Computed values

formula & space group & case & theory & remark & result & experimental value \\
\hline
SnLuO & P4/nmm, No. 129 & - & PBEsol+U & - & density of states within about 0.2 eV of the Fermi energy 0.198 states/eV per atom & - \\
Cu7Cd & Fm-3m & +0.75% uniaxial strain along [001] & GFN1-xTB (tight binding) & - & total energy per atom referenced to zero strain -0.055 meV per atom; axial stress under uniaxial loading (tensile positive) -0.068 GPa & - \\
1T-PtS2 & P-3m1 & - & BEEF-vdW & doubtful: it relaxed to a cell whose proportions differ from the given one's by over 8% & volume 21.6 Å³ per atom & volume = 18.26 Å³/atom (diffraction) \\
Zr4N2O5 & I4cm, No. 108 & -1% biaxial strain in the (110) plane & DFT (PBEsol) & - & lowest zone-center optical phonon frequency (negative if imaginary) 133.8 1/cm; orientationally averaged electronic relative permittivity εr,∞ 6.582; static refractive index n(0) averaged over directions 2.566 & - \\